Computed values

trigonal BiTiLaO6 (P312); DFT (PBE) (remark: without LO-TO splitting); top zone-centre optical mode: 611 cm-1
Hg2ZnN2 (I4/mmm); r2SCAN meta-GGA; electronic density of states near the Fermi level (within about 0.2 eV): 0.229 states/eV per atom
Al3InN2As2 (P3m1), P3m1 order with 6% unlike pairs; DFT (PBE); energy measured from that of the P3m1 ordering with an unlike-pair fraction of 22%: 46.48 meV per atom
rhombohedral Sb (R-3m), +1.5% uniaxial strain along [0001]; PET-OMat-S (machine-learned potential) (remark: without LO-TO splitting); top zone-centre optical mode: 150 cm-1 [experiment: unstrained Sb (rhombohedral beta-phase (grey arsenic type), R-3m): highest zone-centre phonon 149.2 cm⁻¹ (Raman spectroscopy)]
trigonal Sn5Ge11 (P3m1), at 2 gigapascals; r2SCAN meta-GGA; volume change: -3.116 %
tetragonal HgCdSTe (P4/mmm), at 4.5 gigapascals; DFT (PBE); atomic volume: 23.6 Å^3/atom
SnS (Pnma); DFT (PBEsol); atomic volume: 23.5 Å^3/atom [experiment: volume 24.54 Å³/atom (diffraction)]
orthorhombic Al2CuIr (Cmmm); DFT-LDA; calculated bandgap: 0.00 eV
WReS2Se2 (P-6m2); r2SCAN+rVV10; atomic volume: 19.0 Å^3/atom
TaVS5 (Pmm2); DFT (PBE) (remark: doubtful); me*: 2.07 m_e
fcc Pd; DFT (PBE); C44: 64.56 GPa; νH: 0.382; longitudinal acoustic velocity (polycrystalline average): 4.427 km s⁻¹; S-wave velocity of the polycrystalline material: 1.933 km s⁻¹; ΘD (elastic): 261.9 K [experiment: C44 71.7 GPa (at room temperature, on a single crystal), Poisson's ratio 0.39 (fcc), longitudinal speed of sound 4372 m/s (polycrystal, 293 K), transverse speed of sound 1900 m/s (fcc), Debye temperature 274 K (fcc)]
hexagonal AlB2N3 (P63/mmc); HSE06 hybrid DFT; calculated minimum vertical band gap: 3.651 eV
trigonal CrHf2N3 (P-3m1); DFT (PBE); atomic volume: 10.8 Å^3/atom
hexagonal NiPd (P-6m2), +1.5% (10-10) biaxial strain; DFT-LDA; net magnetic moment μ: 0.50 μB/atom
tetragonal FeMnTa2 (P4/mmm); DFT (PBE); lowest zone-centre optic mode frequency (negative when imaginary): 97.99 cm-1
face-centered cubic Ru; DFT-LDA; electronic density of states near the Fermi level (within about 0.2 eV): 1.022 states/eV per atom; average electron speed at the Fermi level: 7.145 10⁵ m/s; G_VRH: 208.2 GPa; VRH-averaged elastic modulus E: 522.8 GPa; C11: 541.7 GPa; C12: 264.3 GPa [experiment: Ru (P63/mmc): shear modulus 175 GPa (298 K), Young's modulus 430 GPa]
AlB3N4 (P-4m2), +1.5% biaxial strain in the (110) plane; r2SCAN meta-GGA; calculated minimum vertical band gap: 4.045 eV
rhombohedral PbSi4C3Ge2 (R3m), at 8 gigapascals; DFT-LDA; atomic volume: 14.5 Å^3/atom
trigonal Zn2CdS3 (P3m1), +1.5% axial strain in the [11-20] direction; DFT (PBE); E_strained − E_unstrained: 0.901 meV per atom; uniaxial stress (+ tensile, − compressive): 0.986 GPa
monoclinic Nb2W2Se7Te (Pm); optB88-vdW; atomic volume: 23.0 Å^3/atom
Y3GaN4 (R-3m), on the lattice of Y3ScN4; SevenNet-0 (machine-learned potential); C11: 197.5 GPa; C12: 134.6 GPa; C13: 79.94 GPa; C33: 263.0 GPa; C44: 44.93 GPa
orthorhombic ZnMgP2C2 (Pmm2); PET-OMAD-S (machine-learned potential); lowest zone-centre optic mode frequency (negative when imaginary): -83.24 cm-1
CdHgSe2 (P3m1), +0.5% biaxial strain in the (0001) plane; DFT (PBE); E_strained − E_unstrained: 0.332 meV per atom; mean in-plane stress σ∥ (positive = tensile): 0.368 GPa
SnSSe (C2/m), +1% uniaxial strain along [010], other dimensions held; r2SCAN+rVV10 (remark: doubtful); reciprocal of the direction-averaged inverse hole effective mass: 0.749 m_e
ScSbSeTe2, atomically thin sheet; DFT (PBE); lowest zone-centre optic mode frequency (negative when imaginary): 51.87 cm-1
rhombohedral Al3GaO6 (R3), under +1.8% shear between [11-20] and [0001]; DFT (PBEsol); me*: 0.38 m_e
delafossite CuInO2 (R-3m), +2.25% biaxial strain in the (11-20) plane; DFT (PBE) (remark: without LO-TO splitting); top zone-centre optical mode: 584 cm-1 [experiment: unstrained CuInO2 (3-layer polytype, R-3m): highest zone-centre phonon 678 cm⁻¹ (powder, Raman)]
trigonal SnZnCu2O4 (P-3m1); DFT (PBE); lattice parameter a: 3.312 Å; unit-cell edge length c: 11.55 Å; ρ: 5.675 g/cc; mean NN distance: 1.911 Å
rhombohedral YNaF4 (R-3m); rVV10 (remark: without LO-TO splitting); top zone-centre optical mode: 444 cm-1
MgCu2SnSe4 (C2/m); DFT (PBE); ρ: 5.773 g/cc; mean NN distance: 2.594 Å; lattice parameter a: 12.69 Å; b: 3.764 Å; unit-cell edge length c: 7.085 Å; angle β between the conventional lattice vectors a and c: 94.77 ° [experiment: MgCu2SnSe4 (tetragonal, I-42m): density 5.188 g/cm³ (directly measured density)]
Al5BN6 (P3m1); PET-MAD-S 1.6 (machine-learned potential); ΔEf: -1.42 eV atom⁻¹
CsCl-type RuTi, uniaxial [110] strain of +2.4%, laterally clamped; DFT (PBE) (remark: without LO-TO splitting); top zone-centre optical mode: 214 cm-1